DFT results

[DFT (PBE)] tetragonal InNaTe2 [I4/mcm]: mean atomic volume = 32.8 Å^3/atom; vs lab value: volume = 31.53 Å³/atom (diffraction)
[MACE-MPA-0 (machine-learned potential)] TaAs [I41md], +1% biaxial strain in the (001) plane: mean atomic volume = 17.7 Å^3/atom
[r2SCAN meta-GGA] delta-H2Y [Fm-3m]: mean atomic volume = 11.7 Å^3/atom; vs lab value: volume = 11.71 Å³/atom (diffraction)
[PET-OMAD-S+D3(BJ) (machine-learned potential)] cubic BaO3Sn: mean atomic volume = 13.8 Å^3/atom; vs lab value: volume = 13.87 Å³/atom (diffraction)
[vdW-DF] orthorhombic SSeSn2 [Pmc2_1]: mean atomic volume = 30.7 Å^3/atom
[DFT (PBE)] Na2TaNbO6 [P4/mmm]: mean atomic volume = 12.6 Å^3/atom
[EAM (force field)] L11 CuNi: mean atomic volume = 11.4 Å^3/atom
[PET-OMAD-S (machine-learned potential)] cubic AlSb: mean atomic volume = 29.1 Å^3/atom; vs lab value: volume = 28.86 Å³/atom (diffraction)
[DFT (PBE)] Sn3S2Se [P-3m1]: mean atomic volume = 25.8 Å^3/atom
[DFT (PBEsol)] trigonal Al2C4Mo3Ti3 [P3m1], under 7.5 GPa: mean atomic volume = 11.7 Å^3/atom
[PET-MAD-S 1.6 (machine-learned potential)] tetragonal GePbSi14 [P-42m], ε_biax = -1% in the (100) plane: mean atomic volume = 21.1 Å^3/atom
[CHGNet 0.3.0 (machine-learned potential)] wurtzite GaP: mean atomic volume = 20.8 Å^3/atom; vs lab value: GaP (F-43m): volume = 20.24 Å³/atom (diffraction)
[r2SCAN meta-GGA] trigonal GePb4Sn [P3m1], under 1 GPa: mean atomic volume = 36.5 Å^3/atom
[PET-OMAD-S (machine-learned potential)] tetragonal AgZr2 [I4/mmm]: mean atomic volume = 20.5 Å^3/atom; vs lab value: volume = 21.08 Å³/atom (diffraction)
[r2SCAN meta-GGA] PbLaAlO4 [I4mm]: mean atomic volume = 12.9 Å^3/atom
[RPBE] monoclinic As2BaNi2 [C2/m]: mean atomic volume = 21.2 Å^3/atom
[DFT (PBE)] monoclinic AlGaInN4Sc [Pm]: mean atomic volume = 13.1 Å^3/atom
[PBE+D3] rhombohedral Hg2SeTe [R3m]: mean atomic volume = 32.6 Å^3/atom
[PET-OMat-S (machine-learned potential)] orthorhombic Ag3Ni [Pnnm]: mean atomic volume = 16.0 Å^3/atom
[DFT (PBEsol)] monoclinic BaO6SrTi2 [Pm], ε_biax = +1.6% in the (100) plane: mean atomic volume = 12.5 Å^3/atom
[PBE+D3(BJ)] SbGaSe2Te [R3m]: mean atomic volume = 25.7 Å^3/atom
[DFT (PBEsol)] tetragonal GeN2Sn [I-42d], under 8 GPa: mean atomic volume = 13.2 Å^3/atom
[rev-vdW-DF2] WSnSe4 [Pmn21], at 2 GPa: mean atomic volume = 23.3 Å^3/atom
[MACE-MPA-0 (machine-learned potential)] orthorhombic C2GeRe4SiY2 [Amm2]: mean atomic volume = 16.0 Å^3/atom